Calculated properties

As measured, Si (Fd-3m) has a surface energy of 1.24 J/m². With r2SCAN meta-GGA, we obtain for the β-tin Si(001) surface (12.4 Å thick film) (remark: doubtful: it includes the strain energy of another functional's geometry) a surface energy of 0.92 J/m².
With PET-OMat-S (machine-learned potential), we obtain for SrAlGa3 (No. 119) a transverse speed of sound in a polycrystal of 1.875 km/s and an elastic Debye temperature of 224.8 K.
Calculations on a neutral In-on-Al antisite in In2GaAlAs4 (Pmm2) (32-atom cell, from the pure elements) with PET-OMat-S (machine-learned potential) yield a formation energy of 0.48 eV.
With HSE06@PBE, we obtain for the InGaAlAs3(010) surface (No. 8) (4.1 Å thick film) an electron affinity of 3.39 eV.
Calculations on a neutral Ta vacancy in TaNbO5 (Pm) (28-atom cell) with GGA-PBE yield a mean outward shift of the defect site's first shell of neighbours of 0.133 Å and a largest shift of a host atom of 0.589 Å.
With LAK, we obtain for the orthorhombic CaMnO3(100) surface (7.9 Å thick film) (remark: not the ground state) an ionization energy of 6.26 eV.
Calculations on PbCdTe2 (No. 166) with GGA-PBEsol yield a volume of 30.1 Å³ per atom.
Calculations on the (110) surface of Mn2CoPd (P4/mmm) (4.1 Å film) with GGA-PBEsol yield a mean distance to the nearest neighbour of 2.436 Å, a distance between the film's outermost nuclei of 2.089 Å and a shortest distance between two atoms of 2.382 Å.
With r2SCAN meta-GGA, we obtain for ScAl2InN4 (No. 47) a mean electronic relative permittivity of 6.603 and a long-wavelength refractive index (mean over directions) of 2.570.
Calculations on a (001)-oriented film of Cu (thickness t ≈ 11 Å) with rSCAN yield a work function of 4.66 eV.
With DFT-LDA, we obtain for the BeSnAs2(11-20) surface (No. 160) (8.0 Å thick film) (remark: doubtful: it includes the strain energy of another functional's geometry) a surface energy of 0.79 J/m².
With r2SCAN+SOC, we obtain for the (0001) surface of HfZr4Se10 (R-3m) (15.0 Å film) (remark: doubtful: it includes the strain energy of another functional's geometry) a surface energy of 0.56 J/m².
Measurements on NaNO2 (Imm2) find an optical gap of 3.22 eV (77 K, optical absorption onset). Calculations on NaNO2 (Imm2) with GGA-PBEsol yield a calculated band gap of 2.39 eV.
With PBEsol+D3(BJ), we obtain for Li4Mg4As3P (No. 215) a hole mass (harmonic mean over directions) of 0.299 m_e.
With SevenNet-l3i5 (machine-learned potential), we obtain for TiV3Co4Si4 (Pm) a formation energy of -0.68 eV per atom.
Calculations on Cd2SnSe3 (No. 164) with GGA-PBE (remark: doubtful) yield a density of states within about 0.4 eV of the Fermi level of 0.090 states/eV per atom.